DFT results

Calculations on LaCuZnGa2 (space group I-4m2) with OFR2 yield an atomic volume of 18.4 Å^3/atom. Calculations on Sc₂PdAu₃ (space group P4mm, tetragonal) with DFT-r2SCAN yield an atomic volume of 18.0 Å^3/atom. Calculations on ZrCu₂Ga (space group Fm3̄m, cubic) with PET-OMAD-S (machine-learned potential) yield an atomic volume of 14.5 Å^3/atom. Calculations on V3Mo3Al2C4 (space group P-3m1) with HISS yield an atomic volume of 11.3 Å^3/atom. With DFT-r2SCAN, we obtain for tetragonal SrCuO₂ ((001) in-plane biaxial strain of +1.6%) an atomic volume of 13.5 Å^3/atom. With DFT (LDA), we obtain for Mg2Zn2SeTe3 (space group P-4m2) an atomic volume of 28.0 Å^3/atom. With optPBE-vdW, we obtain for stannite-type Cu₂HgSnSe₄ an atomic volume of 26.1 Å^3/atom. Measurements on it find a volume of 24.25 Å³/atom (diffraction). With DFT-PBEsol, we obtain for Ca₄CdAs (space group P4/mmm, tetragonal) an atomic volume of 31.4 Å^3/atom. Calculations on CsRbNiO₂ (space group Cmcm, orthorhombic) with DFT-PBEsol yield an atomic volume of 23.8 Å^3/atom. Calculations on CaLaNi₂Si₄ (space group Amm2, orthorhombic) with DFT-HSE06 yield an atomic volume of 17.3 Å^3/atom. With PET-OMat-S (machine-learned potential), we obtain for HfBC (space group P63/mmc) an atomic volume of 9.4 Å^3/atom. Calculations on Ta₂AlC (space group R3m, rhombohedral) with DFT-HSE06 yield an atomic volume of 14.3 Å^3/atom.